With hybrid DFT (HSE06), we obtain for CsYbI3 in Pnma a calculated band gap of 3.52 eV. With DFT (r2SCAN), we obtain for fergusonite YNbO₄ an average discharge voltage to a 0.05 V cutoff vs. Li metal of 0.76 V, a Li storage capacity down to 0.05 V of 545 mAh/g and a volumetric change when discharged against lithium to a 0.05 V cut-off of 56 %. With DFT (r2SCAN), we obtain for Ba(ClO₄)Cl in Pmn2₁ a density ρ of 3.72 g/cm3, an energy relative to competing phases of 46 meV atom⁻¹ and an E_coh of 3.52 eV/atom. Calculations on LiFeO₂ in C2/m with r²SCAN+U yield an E_f of -1.93 eV/atom. When LiFeO2 (alloy, Fm-3m) is measured, the formation enthalpy is -750.7 kJ/mol (solution calorimetry). Calculations on LiLaCu₂P₂ in P-3m1 with hybrid DFT (HSE06) yield a calculated band gap of 0.00 eV. With hybrid DFT (HSE06), we obtain for CaAu₂ThO₄ in C2/m a magnetization M of 0.00 Bohr magnetons per atom. With DFT (r2SCAN), we obtain for BaLa₂H₆ in I4/mmm a calculated band gap of 0.00 eV. Calculations on La₂AgAu₂Al₅ in Ibam with DFT (r2SCAN) yield an atomic volume of 20.9 Å^3/atom. Calculations on EuNi₂Ru₂B₄ in P4₂ with DFT-PBE yield a magnetization M of 0.75 Bohr magnetons per atom. With DFT-PBE, we obtain for TmPtAl in P-62m (remark: 4f levels left out) a calculated band gap of 0.00 eV. With r²SCAN+rVV10, we obtain for Cs2RbYbCl5 in P4/mmm an E_f of -2.44 eV/atom. Calculations on Lu2Co11Zn6 in R-3m with DFT (r2SCAN) yield a density ρ of 9.09 g/cm3, an energy relative to competing phases of 57 meV atom⁻¹, an E_coh of 3.76 eV/atom and a Fermi-level density of states of 0.66 per eV per atom. Calculations on CuCd₂(PO₄)₂ in P-1 with DFT (r2SCAN) yield a calculated band gap of 1.86 eV. Calculations on Mn2ScO5(OH) in Cm with DFT (r2SCAN) yield an atomic volume of 9.3 Å^3/atom. With r²SCAN+rVV10, we obtain for K₄ZnSb₂ in R-3m a magnetization M of 0.00 Bohr magnetons per atom. With DFT (r2SCAN), we obtain for Rb3LiSb4O12 in P3 a magnetization M of 0.00 Bohr magnetons per atom.